DFT results

crystal  symmetry  case  theory  remark  result  experimental value
hexagonal WC  P-6m2  on the lattice of WN  CHGNet 0.3.0 (machine-learned potential)  -  bulk modulus K 356 GPa  WC (P-6m2): bulk modulus = 383.8 GPa (polycrystal, ultrasonic velocities to 14 GPa)
KScO$_{2}$  #166  uniaxial strain ∥ [1$\bar{1}$00]: +3%  DFT-PBEsol  without LO-TO splitting  ω$_{max}$(Γ) 511 1/cm  -
Ag$_{2}$Cu$_{2}$TeO$_{6}$  #12  -  DFT-PBEsol  doubtful  ΔE$_{f}$ -0.58 eV/atom  -
HgPbTe$_{2}$  #115  -  PBE+D3(BJ)  doubtful: it includes the strain energy of another functional's geometry  ΔE$_{f}$ -0.04 eV/atom  -
ordered TiSi$_{0.5}$Ge$_{0.5}$  #47  -  PBE+SOC  -  mean Fermi velocity ⟨v$_{F}$⟩ 3.944 10⁵ m/s  -
Ti  Fm-3m  -  DFT-PBE  -  volume 17.5 Å³/atom  Ti (P63/mmc): volume = 17.66 Å³/atom (diffraction)
Pb$_{3}$Se$_{2}$Te  #164  (0001)-plane biaxial strain: -0.75%  MACE-MPA-0 (machine-learned potential)  -  volume 31.7 Å³/atom  -
Pb$_{3}$SnO  #221  -  DFT (r2SCAN)  -  softest optical mode frequency at q = 0 (negative if unstable) -60.62 1/cm  -
Ti3V3C2N4  C2/m  -2.4% biaxial strain in the (001) plane  DFT-PBE  -  DOS near E$_{F}$ (about ±0.4 eV) 0.506 states/eV per atom; strain energy E$_{s}$ 21.11 meV/atom; average in-plane stress (tensile positive) -15.59 GPa  -
ordered Sn$_{0.5}$Si$_{0.5}$O$_{2}$  #4  (010)-plane biaxial strain: -1.5%  PBE0@PBE  doubtful: the step to a band edge, which was taken from another method's bands, may not hold here  calculated electronic band gap 4.96 eV  -
PdNiGe$_{2}$  #11  -  DFT (LDA)  -  DOS near E$_{F}$ (about ±0.2 eV) 0.355 states/eV per atom  -
AlPN$_{2}$  #187  -  r2SCAN+rVV10  doubtful  mean Fermi velocity ⟨v$_{F}$⟩ 5.037 10⁵ m/s  -